Si3C [R3m], -1% uniaxial strain along [0001] by DFT-PBE -> average volume per atom 14.8 A^3/atom
Zr<sub>2</sub>VW<sub>3</sub> [Cmmm], in the Ta<sub>2</sub>VW<sub>3</sub> lattice by DFT-PBE -> calculated E<sub>g</sub> 0.00 eV
ordered Si<sub>0.5</sub>Ge<sub>0.5</sub> [R-3m] by GLLB-SC -> calculated minimum direct energy gap 1.198 eV
LaSb<sub>5</sub>O<sub>12</sub> [R-3m], ε<sub>biax</sub> = +2.4% in the (0001) plane by DFT-PBEsol -> average volume per atom 14.6 A^3/atom [measured: unstrained LaSb5O12 (R-3m): volume 13.96 Å³/atom (293 K, diffraction)]
AuLi2AsS4 [P-42m] by DFT-r2SCAN (remark: doubtful: it includes the strain energy of another functional's geometry) -> ΔE<sub>f</sub> -0.60 eV/atom
NiAl<sub>5</sub> [R-3c] by DFT-PBEsol -> electronic density of states near the Fermi level (within about 0.4 eV) 0.447 states/eV per atom
Na<sub>2</sub>Ti<sub>2</sub>Sb<sub>2</sub>O [I4/mmm], ε<sub>biax</sub> = -2.4% in the (001) plane by DFT-PBE -> magnetic moment per atom 0.04 μB per atom
Pb<sub>7</sub>SeTe<sub>6</sub> [C2/m] by GFN1-xTB (tight binding) -> Hill shear modulus 49.01 GPa, aggregate Young's modulus Y (VRH) 125.5 GPa
ordered SnS<sub>0.5</sub>Se<sub>0.5</sub>, two-dimensional structure, in-plane uniaxial ε = +3.2%, ⊥ shortest lattice translation by DFT-PBEsol -> valence band maximum below the vacuum level 4.54 eV
RhNiCuAl<sub>3</sub> [Cmcm] by DFT-r2SCAN -> density 6.542 g/cm³, average nearest-neighbor distance ⟨d<sub>NN</sub>⟩ 2.463 Å, a-axis lattice constant 4.251 Å, b-axis length 8.496 Å, length of lattice vector c 8.605 Å, average Rh-site bond length (14 nearest neighbors) 2.741 Å
alpha-gallium nitride by DFT-PBEsol -> average volume per atom 11.4 A^3/atom [measured: volume 11.52 Å³/atom (diffraction)]
ordered Ge<sub>0.5</sub>Sn<sub>2.5</sub>N<sub>4</sub> [F-43m], uniaxial ε_[001] = +3%, ε<sub>⊥</sub> = 0 by DFT-r2SCAN -> average nearest-neighbor distance ⟨d<sub>NN</sub>⟩ 2.076 Å, d<sub>min</sub>(Ge–first shell) 1.995 Å, distance from Ge to its farthest first-shell neighbor 1.995 Å
CdI2-type hafnium diselenide by PET-MAD-S 1.6+D3(BJ) (machine-learned potential) -> average volume per atom 25.1 A^3/atom
inverse spinel magnesium orthostannate [Imma], [010]–[001] shear strain: +3% by HSE06@PBE -> calculated E<sub>g</sub> 4.15 eV
MoN [P63/mmc], +0.8% biaxial strain in the (0001) plane by SevenNet-l3i5 (machine-learned potential) -> E<sub>strained</sub> − E<sub>unstrained</sub> 2.292 meV/atom, ⟨σ<sub>∥</sub>⟩ (tension positive) 4.394 GPa
Cs<sub>2</sub>HgS<sub>2</sub> [Pbam] by DFT-PBEsol -> lowest ω<sub>opt</sub>(Γ) (< 0 if imaginary) 31.52 cm-1, ε<sub>∞</sub> (isotropic average) 3.971, long-wavelength index of refraction (isotropic average) 1.993
manganese telluride (MnTe) [P6<sub>3</sub>/mmc], (0001) biaxial strain, ε<sub>∥</sub> = +3.6%, ε<sub>⊥</sub> = 0 by DFT-PBEsol -> largest local magnetic moment (spin contribution) 4.024 μB, ⟨σ<sub>∥</sub>⟩ (tension positive) 3.631 GPa [measured: unstrained MnTe (NiAs type, P63/mmc): ordered moment 5 μB (for Mn)]
niobium nitride (NbN) [Fm-3m] by DFT-PBE -> a-axis lattice constant 4.410 Å, density 8.280 g/cm³, average nearest-neighbor distance ⟨d<sub>NN</sub>⟩ 2.205 Å [measured: a = 4.39 Å (cubic, 298 K), density 8.43 g/cm³ (B1 (NaCl))]
ordered ZnSe<sub>0.5</sub>Te<sub>0.5</sub> [R3m], uniaxial [0001] strain of +2% by DFT-PBE -> calculated E<sub>g</sub> 0.49 eV [measured: unstrained ZnSe0.5Te0.5 (alloy, F-43m): band gap 2.12 eV]
TaNb<sub>5</sub> [P2/m] by DFT (LDA) -> density 10.42 g/cm³, average nearest-neighbor distance ⟨d<sub>NN</sub>⟩ 2.796 Å, a-axis lattice constant 2.825 Å, b-axis length 4.582 Å, length of lattice vector c 7.949 Å, β angle of the conventional unit cell 90.10 deg
CsS<sub>2</sub>O<sub>6</sub> [R-3m] by DFT-PBE -> lowest ω<sub>opt</sub>(Γ) (< 0 if imaginary) -487.5 cm-1
W<sub>5</sub>Mo<sub>2</sub> [Fmmm], uniaxial [010] strain of +1.2% by DFT-r2SCAN -> electronic density of states near the Fermi level (within about 0.2 eV) 0.466 states/eV per atom, E<sub>strained</sub> − E<sub>unstrained</sub> 2.591 meV/atom, uniaxial normal stress (compression negative) 4.487 GPa
bcc antimony by rVV10 -> bulk elastic modulus 54 GPa [measured: Sb (trigonal, R-3m): bulk modulus 40.4 GPa (single crystal, 295 K, Reuss value from single-crystal elastic constants)]
Pb4SSeTe2 [C2/m] by DFT-PBEsol (remark: doubtful) -> CBM effective mass 0.12 m_0
ScTi4TaGa8 [C2/m], -1% uniaxial strain along [001] by DFT (LDA) -> electronic density of states near the Fermi level (within about 0.4 eV) 0.681 states/eV per atom
Hf<sub>3</sub>Si<sub>2</sub> [P4/mbm] by DFT (LDA) -> ΔE<sub>f</sub> -0.87 eV/atom
InAl<sub>2</sub>GaO<sub>6</sub> [R3], ε<sub>biax</sub> = +1% in the (0001) plane by BLYP+D3(BJ) (remark: doubtful) -> directionally averaged hole effective mass (harmonic mean) 1.874 m_0
TaVN2 [P3m1] by PET-OMAD-S (machine-learned potential) -> Hill shear modulus 53.34 GPa, aggregate Young's modulus Y (VRH) 149.0 GPa, C11 334.8 GPa, C12 246.4 GPa, C13 157.5 GPa, C33 377.6 GPa
Ga7AlP6Sb2 [Pm] by MACE-MPA-0 (machine-learned potential) -> average volume per atom 23.0 A^3/atom
LaNiIn2 [Cmmm] by DFT (LDA) (remark: doubtful: it includes the strain energy of another functional's geometry) -> ΔE<sub>f</sub> -0.46 eV/atom
Hf<sub>2</sub>ZrNbO<sub>8</sub> [Amm2], [001]–[010] shear strain: +4.5% by DFT-PBEsol (remark: doubtful) -> electronic density of states near the Fermi level (within about 0.4 eV) 0.299 states/eV per atom
Ga<sub>2</sub>AlPAs<sub>2</sub> [I-4m2] by PET-OMat-S (machine-learned potential) -> average volume per atom 22.7 A^3/atom